Calculated properties

RbIBr2 in R-3m (+2.4% uniaxial strain parallel to [0001]) was studied in CHGNet 0.3.0+D3(BJ) (machine-learned potential), where its atomic volume equals 51.4 Å³/atom.
ordered MgZr0.5Ti0.5O3 in R3 (under biaxial strain of +3% in the (11-20) plane) was studied in LDA+SOC, where its calculated E_g (direct) equals 3.550 eV.
NiFe5Re in R3m was studied in MACE-MPA-0 (machine-learned potential), where its formation energy from the elements equals 0.15 eV per atom.
Si7Ge2Sn5 in R3m (1 GPa) was studied in GFN1-xTB (tight binding), where its atomic volume equals 25.6 Å³/atom.
Sr4AuHg3 in Pmm2 was studied in SevenNet-0 (machine-learned potential), where its formation energy from the elements equals -0.58 eV per atom.
Cs3MoO3F3 in R3 was studied in PET-MAD-S 1.6+D3(BJ) (machine-learned potential) (remark: without LO-TO splitting), where its highest Γ-point phonon frequency equals 900 cm^-1.
Within DFT (PBEsol), Zn3Ni4Fe in P4/mmm (+2% (001) biaxial strain, out-of-plane dimension fixed) is found to have a mean nearest-neighbour distance of 2.503 Å, a shortest Ni–neighbor distance in the first coordination shell of 2.476 Å and a maximum distance from Ni to its first-shell neighbors of 2.653 Å.
Within DFT (r2SCAN), NbBaF6 in Fm-3m is found to have a density of 2.998 g cm⁻³, a mean nearest-neighbour distance of 2.057 Å, a lattice parameter a of 9.137 Å and an average distance from the Ba site to its 6 nearest neighbors of 2.587 Å.
Within DFT (PBEsol), CaSc2In4 in I4/mmm is found to have a C33 of 83.14 GPa, a C44 of 33.61 GPa, a Poisson's ratio (Voigt–Reuss–Hill average) of 0.263, an isotropic aggregate V_P of 4.240 km/s, a S-wave velocity of the polycrystalline material of 2.405 km/s and a Debye characteristic temperature from elastic data of 275.9 K.
Within SevenNet-l3i5 (machine-learned potential), ordered Zn0.8Cd0.2S0.8Te0.2 in I4/m (remark: without LO-TO splitting) is found to have a highest Γ-point phonon frequency of 252 cm^-1.
Within DFT (LDA), CoZr2As2 in P63/mmc is found to have a magnetic moment of 0.08 μB per atom.
Zn3Ta2Hf in P4/mmm was studied in hybrid DFT (HSE06), where its DOS near E_F (about ±0.2 eV) equals 0.389 states/eV per atom.
Within DFT (r2SCAN), SnFeNbLi in F-43m (under biaxial strain of +0.5% in the (001) plane) is found to have an E_strained − E_unstrained of 0.568 meV/atom and a mean in-plane normal stress in the tension-positive convention of 1.446 GPa.
Within PET-MAD-S 1.6 (machine-learned potential), Au2SrGeO4 in I222 (-3% uniaxial strain parallel to [010]) is found to have an E_strained − E_unstrained of 5.570 meV/atom and a tension-positive uniaxial stress of -3.549 GPa.
HfSrN2O8 in P-3 was studied in MACE-MPA-0 (machine-learned potential), where its bulk modulus equals 55 GPa.
Within M06-SX, CaPuO4 in R-3m is found to have a magnetic moment of 0.33 μB per atom.
Within PET-MAD-S 1.6 (machine-learned potential), Ni3ZnO7 in R-3 (+2% biaxial strain in the (0001) plane) is found to have an E_strained − E_unstrained of 8.743 meV/atom and a mean in-plane normal stress in the tension-positive convention of 6.883 GPa.
Experiment gives C26H10N4 (P-1) at ambient pressure a volume of 12.45 Å³/atom (100 K, diffraction). C26H10N4 in P-1 (4 GPa) was studied in rVV10 (remark: doubtful: the cell isn't fully relaxed), where its atomic volume equals 9.1 Å³/atom.
Within DFT (LDA), GeCl2F3I in Cmce (remark: doubtful) is found to have an electron band mass of 0.87 m₀.
C10H15N3O8 in P1 was studied in RS-DDH, where its calculated band gap E_g equals 7.81 eV.
Within PET-OMAD-S (machine-learned potential), ZnGa4As4S in R3m is found to have a C44 of 31.71 GPa, a Poisson's ratio (Voigt–Reuss–Hill average) of 0.263, an isotropic aggregate V_P of 4.728 km/s, a S-wave velocity of the polycrystalline material of 2.681 km/s and a Debye characteristic temperature from elastic data of 316.3 K.
MnNaO2 in P-1 (using the AgMnO2 cell parameters) was studied in DFT (PBEsol), where its mean nearest-neighbour distance equals 1.949 Å and its average distance from the Na site to its 2 nearest neighbors equals 2.089 Å.
Within SevenNet-0 (machine-learned potential), MgSb2O6 in P-421m is found to have a bulk modulus of 147 GPa.
SnLa4PTe2 in P2/m was studied in MACE-MPA-0 (machine-learned potential), where its bulk modulus equals 53 GPa.